compound, symmetry, system, theory, remark, calculated band gap [eV], observed
trigonal PbH₂S₂, P3̄m1, -, revPBE0, -, 2.7, -
hexagonal KLaO₂, P6₃/mmc, -, GW (G0W0@PBE), -, 5.2, -
trigonal VWS₃Se, P3m1, pressure: 4 GPa, HSE06+D3(BJ), -, 0.0, -
orthorhombic CTe₂, Pbcn, -, HSE06+D3, -, 1.6, -
orthorhombic Ti₂Cu₃Ni, Cmmm, -, r2SCAN, -, 0.0, -
Ca4Au2S, P21/m, -, HSE06, -, 0.0, -
tetragonal UCo₂Ge₂, I4/mmm, +0.8% isotropic strain within the (001) plane, OFR2, doubtful, 0.0, "unstrained UCo2Ge2 (LT, ThCr2Si2 type, I4/mmm): band gap 0 eV (a metal, no gap)"
trigonal Ge₃S₅Te, P3m1, -, TM, -, 0.0, -
Zr2Ti4GeAs2, Amm2, +3% biaxial strain in the (001) plane, r2SCAN, -, 0.0, -
cubic TiMnFePt, F4̄3m, +2.25% isotropic strain within the (001) plane, PBEsol+DMFT, -, 0.0, -
tetragonal Sr₃PbS₄, P4/mmm, -, evGW0@r2SCAN, -, 2.2, -
α-N, Pa-3, at 2 GPa, DD-PBE0, -, 13.4, "N2 (Pa-3): optical gap 8.5 eV (film, 6 K, VUV absorption)"